DFT results

At the LDA level, the (110) surface of cubic AlPdIrZr (F$\bar{4}$3m, #216) (thickness t = 9.0 Å) (remark: doubtful: it includes the strain energy of another functional's geometry) shows a surface energy of 1.78 J/m².
At the HSE06 level, ruthenium substituting for silicon in tetragonal Zr$_2$Si (dizirconium silicide) (I4/mcm, #140) (1 out of 8) shows a substitution energy of 2.04 eV.
At the HSE06 level, hexagonal Fe$_3$Al (triiron aluminide) (P6$_3$/mmc, #194) (remark: doubtful: it includes the strain energy of another functional's geometry) shows a formation energy of -0.11 eV per atom. In the lab, Fe3Al (Fm-3m) shows a formation enthalpy of -78 kJ/mol (assessed experimental data).
At the r2SCAN level, neutral antisite indium on the thallium sublattice in monoclinic In$_2$TlRbI$_4$ (P2/m, #10) (32-atom simulation cell, with respect to the elemental phases) shows a formation energy of 0.51 eV.
According to PET-OMAD-S (machine-learned potential), lead substituting for silicon in B20 TcSi (1 out of 16) has a substitution energy of 3.80 eV.
According to r2SCANh, rubidium substituting for cesium (next to 2 Cs and 8 I) in tetragonal LaCs$_3$I$_6$ (P4$_2$/m, #84) (1 out of 12) has a calculated widest gap near the Fermi level of 4.436 eV and a calculated gap between filled and empty levels of 4.436 eV.
According to PBEsol, orthorhombic Y$_8$ON$_5$ (Cmmm, #65) (remark: doubtful: it relaxed to a cell whose proportions differ from the given one's by over 8%) has a volume of 16.4 Å³ per atom.
At the r2SCAN level, a neutral zinc vacancy in tetragonal Zn$_4$Cu$_2$Mg (I4/mmm, #139) (28-atom simulation cell, with respect to the elemental phases) shows a formation energy of 0.43 eV.
According to SOGGA, a neutral aluminum vacancy in cubic Al$_4$MgCa (F$\bar{4}$3m, #216) (48-atom simulation cell, with respect to the elemental phases) (remark: doubtful) has a formation energy of 0.93 eV.
At the r2SCAN+SOC level, the (110) surface of TaRh2Ga (P4/mmm) (8.1 Å film) shows a work function of 4.59 eV.
According to OFR2, gallium substituting for vanadium in shcherbinaite (divanadium pentoxide) (1 out of 8) has a net spin moment of the cell of 2 μB and a largest spin moment on one atom of 1.221 μB.
According to r2SCAN, the (11-20) surface of Ta2Nb2CN (P3m1) (6.2 Å film) has a calculated band gap of 0.00 eV.
At the r2SCAN level, manganese substituting for gold in cubic AuCo$_3$N (Pm$\bar{3}$m, #221) (1 out of 8) shows a density of states within about 0.4 eV of the Fermi level of 0.551 states/eV per atom, a spin polarisation near the Fermi level of -64.73 %, a net spin moment of the cell of 43.45 μB and a largest spin moment on one atom of 3.968 μB.
According to HSE06, the (110) surface of tetragonal ZnNi$_4$Sc$_5$ (P4/mmm, #123) (thickness t = 4.5 Å) has a density of states within about 0.2 eV of the Fermi level of 0.607 states/eV per atom.
According to r2SCAN+rVV10, orthorhombic PbGe$_2$Se$_3$ (Cmcm, #63) has a calculated band gap of 0.00 eV.
According to HSE06, the (100) surface of tetragonal MgRb$_2$Cl$_2$Br$_2$ (I4/mmm, #139) (thickness t = 7.5 Å) has a calculated band gap of 4.70 eV.
According to MS1, Zn substituting for Ga (site 2 of 4) in InGa2AsSb2 (P3m1) (1 in 12) (remark: doubtful: it includes the strain energy of another functional's geometry) has a substitution energy of 0.34 eV.
At the HSE06 level, a neutral titanium vacancy in tetragonal TiSc$_4$N$_5$ (I4/mmm, #139) (calculated in a cell of 50 atoms) shows a density of states within about 0.4 eV of the Fermi level of 0.073 states/eV per atom.
At the vdW-DF-cx level, hafnium substituting for calcium (next to 12 Al, 3 Ba and 1 Ca) in trigonal Al$_8$Ca$_3$Ba (P3m1, #156) (1 out of 9) (remark: doubtful: it includes the strain energy of another functional's geometry) shows a substitution energy of 1.06 eV.
According to MACE-MPA-0 (machine-learned potential), antimony substituting for tin in trigonal SnGeSe$_3$ (P$\bar{3}$1m, #162) (1 out of 6) (remark: doubtful: it includes the strain energy of another functional's geometry) has a substitution energy of 0.26 eV.
At the r2SCAN level, a neutral nitrogen vacancy (site 2 of 3) in orthorhombic Ti$_7$ZrN$_8$ (Cmmm, #65) (calculated in a cell of 32 atoms) shows a density of states within about 0.4 eV of the Fermi level of 0.418 states/eV per atom.
At the PBEsol level, the (100) surface of HgZnTe2 (Pna21) (3.8 Å film) shows an ionization potential of 5.22 eV.
According to r2SCAN, a neutral cobalt vacancy (next to 6 Co) in trigonal CuCo$_7$Ta$_3$Ti (P3m1, #156) (36-atom simulation cell, with respect to the elemental phases) (remark: doubtful) has a formation energy of 2.22 eV.
According to SevenNet-l3i5 (machine-learned potential), indium substituting for niobium in A15 Nb$_3$Te (1 out of 24) has a substitution energy of 1.69 eV.
At the N12 level, tetragonal Nb$_2$Ti$_2$CN$_3$ (P4mm, #99) (remark: doubtful: it includes the strain energy of another functional's geometry) shows a formation energy of -1.19 eV per atom.
According to HSE06, tellurium substituting for sulfur (next to 1 Sb) in a sheet of SbS$_2$ (1 out of 20) (remark: doubtful: the cells may differ in a second way, such as a distortion that only some of them made, so their differences needn't come from the stated change) has a substitution energy of 0.32 eV.
At the OFR2 level, boron substituting for silicon (site 2 of 2) in trigonal Nb$_2$ZrSi$_2$C$_5$ (P3m1, #156) (1 out of 8) (remark: doubtful: it includes the strain energy of another functional's geometry) shows a substitution energy of 2.31 eV.
At the PBEsol level, orthorhombic CdPbSn$_2$Te$_4$ (Cmmm, #65) shows a mean distance from Sn to its 6 nearest neighbours of 3.120 Å.
According to r2SCAN+D3(BJ), the (001) surface of tetragonal TiHf$_2$O$_6$ (P4$_2$/mnm, #136) (thickness t = 4.7 Å) has a surface energy of 2.86 J/m².
According to r2SCAN, the (10$\bar{1}$1) surface of rhombohedral AgPd$_2$Y$_4$ (R$\bar{3}$m, #166) (thickness t = 4.2 Å) has a mean distance to the nearest neighbour of 2.801 Å, a distance between the film's outermost nuclei of 3.347 Å and a shortest distance between two atoms of 2.755 Å.
At the SevenNet-l3i5+D3(BJ) (machine-learned potential) level, a neutral F interstitial in In8Se7S (P3m1) (48-atom cell, from the pure elements) shows a formation energy of -2.79 eV.
At the r2SCAN level, the (001) surface of monoclinic InPdCa$_4$ (C2/c, #15) (thickness t = 8.4 Å) shows a density of states within about 0.2 eV of the Fermi level of 0.610 states/eV per atom.